Simulation summary

trigonal ordered GaP0.5As0.5 (P3m1) was studied in DFT (PBE), where its average volume per atom equals 22.4 Å3/atom.
Within DFT (PBEsol), L12 TiPd3 (Pm-3m) is found to have an average volume per atom of 14.4 Å3/atom. Experiment gives it a volume of 13.94 Å³/atom (diffraction).
tetragonal YAgTe2 (P-421m) (+1% [110] uniaxial strain) was studied in DFT (PBEsol), where its a equals 6.965 Å, its unit cell dimension c equals 4.667 Å, its mass per unit volume equals 6.630 g/cm3, its ⟨dNN⟩ equals 2.891 Å, its shortest bond length from Y to its first coordination sphere equals 2.966 Å and its maximum first-shell bond length around yttrium equals 3.149 Å. In the lab, unstrained YAgTe2 (tetragonal, AgGdTe2 type, P-421m) shows a density of 6.45 g/cm³ (X-ray). In the lab, unstrained YAgTe2 (P-421m) shows a = 7.14 Å.
Within PET-OMat-S (machine-learned potential), monoclinic ScIn3B2N6 (Cm) (remark: without LO-TO splitting) is found to have a highest phonon wavenumber at q = 0 (without LO–TO splitting) of 947 cm-1.
Within MACE-MPA-0 (machine-learned potential), CuPt-ordered In0.5Ga0.5As (R3m) (remark: without LO-TO splitting) is found to have a highest phonon wavenumber at q = 0 (without LO–TO splitting) of 238 cm-1.
tetragonal TiIrCo2 (P4/mmm) was studied in MACE-MPA-0 (machine-learned potential), where its average volume per atom equals 12.7 Å3/atom.
Within DFT (PBEsol), TiN is found to have a N(E) within ~0.4 eV of EF of 0.401 states/eV per atom, a Voigt–Reuss–Hill shear modulus of 202.8 GPa, a Young's modulus (Voigt–Reuss–Hill average) of 496.6 GPa, a νH of 0.225, a longitudinal wave speed cL in a polycrystal of 10.17 km s⁻¹ and a transverse sound velocity vt of the polycrystalline aggregate of 6.059 km s⁻¹. Measurements on it find a shear modulus of 173 GPa (Brillouin scattering), a Young's modulus of 345 GPa, a Poisson's ratio of 0.25, a longitudinal speed of sound of 9.4 km/s (Brillouin scattering) and a transverse speed of sound of 5.72 km/s (Brillouin scattering).
Within rigid-ion Morse (force field), trigonal Mg2SiO4 (P-3m1) (+1% [0001] uniaxial strain) is found to have an average volume per atom of 10.8 Å3/atom. As measured, unstrained Mg2SiO4 (Pnma) has a volume of 10.34 Å³/atom (296 K, diffraction).